DFT results

* LuAl3 (0001) surface (#194), t_film = 9.2 Å: r2SCAN meta-GGA density of electronic states g(E) within roughly 0.2 eV on either side of the Fermi level 0.611 states/eV per atom
* NiAs-type chromium monoantimonide (#194): GGA-PBE density of electronic states g(E) within roughly 0.2 eV on either side of the Fermi level 0.521 states/eV per atom, mean Fermi velocity ⟨v_F⟩ 4.928 10⁵ m/s, spin polarisation in the vicinity of the Fermi level 30.75 %, largest local magnetic moment (spin contribution) 3.151 μB; vs experiment: ordered moment 2.48 μB (for Cr, give or take 0.13, at 1.5 K, by neutron diffraction, on a single crystal)
* antifluorite dimagnesium silicide (110) surface, t_film = 4.5 Å: GGA-PBE E_vac − E_VBM 3.79 eV
* Cd5S3SeTe (R3m), (11-20) surface, 6.4 Å film: GGA-PBEsol E_vac − E_CBM 4.07 eV
* MoReS2Se2 (#1), S_i^×, relative to the pure elements, supercell of 24 atoms: PET-MAD-S 1.6 (machine-learned potential) (remark: doubtful: it includes the strain energy of another functional's geometry) E_form 3.40 eV
* AlPS4 (aluminium thiophosphate) (#82), (100) surface plane, t_film = 11.1 Å: r2SCAN meta-GGA E_vac − E_VBM 6.76 eV
* SnGeSi14 (Cm): r2SCAN meta-GGA enthalpy of formation 0.04 eV per atom
* Nb3WS4Se4 (#8): GFN1-xTB (tight binding) atomic volume 17.4 Å^3/atom
* Sn2S3Se (#46), Sb_Sn (next to 5 S and 1 Se), substituted fraction x = 1/8: LAK theoretical largest gap near E_F 0.540 eV, theoretical occupied-unoccupied gap 0.000 eV
* MnP-type platinum monosilicide (100) surface, t_film = 8.4 Å: GGA-PBEsol mean NN distance 2.384 Å, separation of the film's two opposite outermost atomic planes 7.298 Å, shortest interatomic distance 2.347 Å
* Hf3ScGa2Al2 (#12): GGA-PBE density of electronic states g(E) within roughly 0.4 eV on either side of the Fermi level 0.758 states/eV per atom, excess enthalpy over a mechanical mixture of Cmmm Sc2GaAl and Cmmm Hf2GaAl 17.74 meV atom⁻¹
* RuRh2CoAl4 (110) surface (#99), t_film = 10.4 Å: GGA-PBEsol mean NN distance 2.494 Å, separation of the film's two opposite outermost atomic planes 8.479 Å, shortest interatomic distance 2.367 Å